With r²SCAN, we obtain for a neutral vacant Ba site (VBa) (3-fold site) in Ba4N2HBr (R-3m) (32-site supercell, all Δμ = 0 relative to the elemental phases) an energy of formation of 3.92 eV.

Calculations on Ga6AlN7 (I-4m2) with r²SCAN yield a cell parameter a of 3.169 Å and a lattice parameter c of 31.33 Å.

Calculations on the (110) surface plane of Hf2Nb2Zn (I4/mmm) (slab thickness = 7.0 Å) with optPBE-vdW yield an electronic DOS in a window of about ±0.2 eV centered on the Fermi energy of 1.152 states/eV per atom.

Calculations on a neutral vacant La site (VLa) in LaRu2In2B (P4/mmm) (24 atoms per supercell) with PBEsol yield an electronic DOS in a window of about ±0.4 eV centered on the Fermi energy of 0.492 states/eV per atom.

Calculations on neutral antisite Ti on the Al sublattice (TiAl) (site 1 of 3) in Y2TiPt3Al4 (P-4m2) (30-site supercell, all Δμ = 0 relative to the elemental phases) with PET-MAD-S 1.6 (machine-learned potential) yield an energy of formation of 0.72 eV.

With HSE12, we obtain for the (110) surface of Fe4Pd5 (I4/mmm) (11.3 Å film) (remark: doubtful: the cells may be in different spin or electronic states, so their differences needn't come from the stated change) a work function Φ of 4.19 eV.

Calculations on the (100) surface plane of SmNi2Ge2 (I4/mmm) (slab thickness = 4.1 Å) with HSE06 (remark: doubtful: it includes the strain energy of another functional's geometry) yield a surface formation energy of 1.22 J m-2.

With rev-vdW-DF2, we obtain for neutral interstitial Sn (Sn_i) in ordered SnS1.5Te0.5 (P3m1) (24-site supercell, all Δμ = 0 relative to the elemental phases) an energy of formation of -0.27 eV.

With PBEsol, we obtain for the (0001) surface of V3N2 (R-3c) (9.4 Å film) a surface formation energy of 3.06 J m-2.

With HSE06@PBE, we obtain for InAlPSb (Cm) a calculated band gap of 0.95 eV.

With HSE06, we obtain for the (001) surface of Sc6MnGa5 (Immm) (6.9 Å film) a work function Φ of 4.09 eV.

With SOGGA, we obtain for U3FePt2Ga3 (P-6) (remark: doubtful) a formation enthalpy of -0.44 eV per atom.

Calculations on the (100) surface of CoI2O6 (P21) (10.8 Å film) with HSE12 yield a calculated band gap of 4.44 eV. Experiment gives bulk CoI2O6 (P21) a band gap of 3.7 eV (powder, optical absorption edge).

Calculations on Ga substituting for Al (next to 2 P and 2 Sb) in In2AlPSb2 (Cm) (1 in 6) with TASK yield a calculated maximum gap around the Fermi energy of 0.852 eV and a calculated energy separation between the highest filled and lowest empty states of 0.852 eV.

Calculations on Sn replacing Ge (SnGe) (site 2 of 3) in IrGe4 (P3_121) (on 1 of 24 sublattice sites) with PBEsol yield a substitutional energy of 0.17 eV.

Calculations on the (001) surface plane of ScSeS (C2/m) (slab thickness = 15.1 Å) with r2SCAN+SOC yield an IP of 5.26 eV.

Calculations on AuAg4In (P3m1) with PBEsol (remark: without LO-TO splitting) yield a highest phonon wavenumber at q = 0 (without LO–TO splitting) of 173 cm-1.

Calculations on Ti3Pd4 (R-3) with PBEsol yield an electronic DOS in a window of about ±0.4 eV centered on the Fermi energy of 1.086 states/eV per atom.

Calculations on the (110) surface plane of Y5PdCu4 (P4/mmm) (slab thickness = 4.9 Å) with PBEsol (remark: doubtful) yield an electronic DOS in a window of about ±0.2 eV centered on the Fermi energy of 1.070 states/eV per atom.

Calculations on the (100) surface plane of Pd3Au (I4/mmm) (slab thickness = 9.8 Å) with LDA yield an electronic DOS in a window of about ±0.2 eV centered on the Fermi energy of 1.661 states/eV per atom.

With r²SCAN, we obtain for the (110) surface plane of Ru3Pt5 (P4/mmm) (slab thickness = 5.8 Å) an average nearest-neighbor distance of 2.654 Å, a z_max − z_min of the slab's atomic positions of 3.806 Å and a minimum distance between any two atoms of 2.631 Å.

Calculations on a (10-10) slab of MgYAl (thickness ≈ 9 Å, Lu substituted for the outermost Y) with PBEsol yield a work function Φ of 3.78 eV.

Calculations on neutral antisite Pd on the Ca sublattice (PdCa) (10-fold site) in Ca3Pd2 (R-3) (30 atoms per supercell) with HSE06 yield an electronic DOS in a window of about ±0.4 eV centered on the Fermi energy of 0.363 states/eV per atom.

With PBEsol, we obtain for the (10-10) surface plane of CePd2In (P6_3/mmc) (slab thickness = 8.0 Å) a net magnetization of 0.18 μ_B/atom.